When AgInTe2 (chalcopyrite, I-42d) is measured, the bulk modulus is 29.6 GPa. At the r²SCAN level, tetragonal AgInTe<sub>2</sub> (P4/mmm, tetragonal) shows a B<sub>0</sub> of 56 GPa. At the LDA level, Cd2SSe (P3m1) shows a C33 of 103.4 GPa and a C44 of 12.46 GPa. According to PBE, cubic Mo1 Na1 S3 (Pm-3m) (at 1.5 GPa) has a density of states within about 0.2 eV of the Fermi energy of 0.556 states/eV per atom. According to PBE, orthorhombic Nb<sub>2</sub>P<sub>5</sub> (Pnma, orthorhombic) (under biaxial strain of +1% in the (001) plane, other dimensions fixed) has a density of states within about 0.4 eV of the Fermi energy of 0.364 states/eV per atom, an energy relative to the unstrained structure of 3.223 meV per atom and an avg. in-plane stress (+ = tension) of 3.288 GPa. At the PBEsol level, hexagonal Ta<sub>2</sub>MoN<sub>3</sub> (P-6, hexagonal) shows a density of states within about 0.2 eV of the Fermi energy of 0.422 states/eV per atom. According to PBEsol, Li2CdSrH6 (P4/mmm) has a V/N of 9.5 Å3/atom. At the r²SCAN level, monoclinic ScGaO<sub>3</sub> (C2/m, monoclinic) (in the InGaO<sub>3</sub> lattice) shows a computed smallest valence-to-conduction band gap at the same k-point of 3.815 eV. According to PBE, cubic perovskite BaNbO3 (Pm-3m) (+1.5% uniaxial strain along [110], other dimensions held) has an average nearest-neighbor distance of 2.237 Å, a shortest O–neighbor distance in the first coordination shell of 2.060 Å and a d<sub>max</sub> from O to its first coordination shell of 2.076 Å. Measurements on Ge3N4 (Fd-3m) find a highest zone-centre phonon of 856 cm⁻¹ (powder, Raman spectroscopy). At the PBE level, β-Ge3N4 (P63/m) (remark: without LO-TO splitting) shows a highest Γ-point phonon frequency of 867 1/cm. According to PET-OMat-S (machine-learned potential), stannite Cu<sub>2</sub>CoSnSe<sub>4</sub> (ε<sub>biax</sub> = -1.2% in the (110) plane) has an energy relative to the unstrained structure of 1.977 meV per atom and an avg. in-plane stress (+ = tension) of -1.149 GPa. At the MACE-MPA-0 (machine-learned potential) level, orthorhombic Mo<sub>3</sub>Fe<sub>3</sub>Sn<sub>2</sub> (Amm2, orthorhombic) (uniaxially strained by +2.4% along [001]) shows an energy relative to the unstrained structure of 2.502 meV per atom and a σ (uniaxial, tension positive) of 2.197 GPa. According to vdW-DF-cx, Ag5CuSn2 (Pmm2) (-1% biaxial strain in the (010) plane) has a V/N of 17.6 Å3/atom.